Computed values

alpha-aluminum orthophosphate (+2% biaxial strain parallel to (0001)) was studied in PBE+D3(BJ), where its calculated minimum direct energy gap equals 5.518 eV.
ferrous sulfide in P4/nmm, No. 129 (+0.8% biaxial strain parallel to (001)) was studied in DFT (LDA), where its volume equals 15.0 Å^3/atom. When unstrained FeS (P4/nmm) is measured, the volume is 16.98 Å³/atom (diffraction).
O6 Pb1 Sr1 Ti2 in P4/mmm, No. 123 (-1% biaxial strain parallel to (001)) was studied in DFT (PBE), where its calculated band gap E_g equals 1.90 eV. In experiments on Pb0.5Sr0.5TiO3 (alloy), the optical gap is 3.55 eV (film).
Within PBE0@PBE, Bi1 K1 Mg1 in P4/nmm, No. 129 is found to have a calculated band gap E_g of 1.64 eV. Experiment gives it a band gap of 0.02 eV (single crystal, 5.2 K, scanning tunnelling spectroscopy).
Within rev-vdW-DF2, Ge2 Sc2 Te5 in P-3m1, No. 164 (-1.6% biaxial strain parallel to (0001)) is found to have an energy relative to the unstrained structure of 4.075 meV/atom and a direction-averaged in-plane stress σ_ip (positive for tension) of -1.415 GPa.
Within PET-OMat-S (machine-learned potential), Al6 Nb1 W1 in P4/mmm, No. 123 (under 4 GPa) is found to have a volume of 15.1 Å^3/atom.
Cd1 Cu1 in Pm-3m, No. 221 (using the CuZn cell parameters) was studied in PBEsol+SOC, where its density of states within about 0.2 eV of the Fermi energy equals 0.216 states/eV per atom and its mean Fermi velocity ⟨v_F⟩ equals 14.75 10⁵ m/s.
ordered Si0.5Ge0.5 in Pmma, No. 51 (under 3 GPa) was studied in GW (G₀W₀@PBEsol), where its calculated minimum direct energy gap equals 1.000 eV.
Within LAK, an ultrathin sheet of boron antimonide is found to have an average in-plane Young's modulus of the sheet of 94.55 N/m.
Within rev-vdW-DF2, Nb1 Si8 Ti2 V1 in C222, No. 21 is found to have a calculated band gap E_g of 0.00 eV.
La2 Mg17 in R-3m, No. 166 was studied in optB88-vdW (remark: doubtful: it includes the strain energy of another functional's geometry), where its enthalpy of formation equals -0.08 eV per atom.
Within DFT (PBEsol), monoclinic cobalt diantimonide is found to have a volume of 19.5 Å^3/atom.
Within hybrid DFT (HSE06), copper silver selenide in Cmcm, No. 63 is found to have a calculated minimum direct energy gap of 0.763 eV.
Within DFT (PBEsol), ordered Mg0.5Zn0.5S in P-4m2, No. 115 (remark: without LO-TO splitting) is found to have a maximum zone-center phonon frequency (no LO-TO splitting) of 349 1/cm.
Within WC, O4 Ti1 W1 in C2/m, No. 12 (-1.5% biaxial strain parallel to (001)) (remark: doubtful: the gap is so narrow that the bands may be crossed or inverted) is found to have a calculated band gap E_g of 0.04 eV.
Within DFT (PBE), delta′-niobium mononitride in P63/mmc, No. 194 (-3% biaxial strain parallel to (11-20)) is found to have an ε_⊥ (normal to the (11-20) plane) of 2.106 %.
Within vdW-DF, MgZnSn2O6 in Pm (+0.5% uniaxial strain along [010]) is found to have a calculated band gap E_g of 0.61 eV.
Within PET-OMat-S (machine-learned potential), B2 ZrRu is found to have a volume of 17.5 Å^3/atom. Experiment gives it a volume of 17.16 Å³/atom (diffraction).
Within AM05, Nb2O5 in Pmm2 (remark: doubtful: it includes the strain energy of another functional's geometry) is found to have an enthalpy of formation of -2.57 eV per atom. Experimentally, Nb2O5 (α, P2/m) has a formation enthalpy of -1902 kJ/mol (298 K).
Mo1 S1 Se1 in P-6m2, No. 187 (-1.5% biaxial strain parallel to (0001)) was studied in PBE+D3(BJ), where its unit cell dimension a equals 3.161 Å, its lattice constant c equals 12.46 Å, its mass density equals 6.378 g/cm3, its mean distance to the closest neighbouring atom equals 2.454 Å, its smallest first-neighbour distance of sulfur equals 2.402 Å and its distance from S to its farthest first-shell neighbor equals 2.402 Å.
C2 Ge2 Pb1 Si3 in Cmm2, No. 35 (-3% strain along [001], no Poisson relaxation) was studied in DFT (r2SCAN), where its mean distance to the closest neighbouring atom equals 2.091 Å, its smallest first-neighbour distance of lead equals 2.479 Å and its distance from Pb to its farthest first-shell neighbor equals 2.652 Å.
S1 Sb2 Se1 Te1 in R3m, No. 160 (+1.5% biaxial strain parallel to (0001)) was studied in GLLB-SC, where its CBM effective mass equals 0.26 m₀.
Co in Cmcm was studied in MACE-MPA-0 (machine-learned potential), where its ΔE relative to I4/mmm equals 166.0 meV/atom.
Within DFT (r2SCAN), lead scandium niobate in Pmm2, No. 25 is found to have a volume of 13.9 Å^3/atom.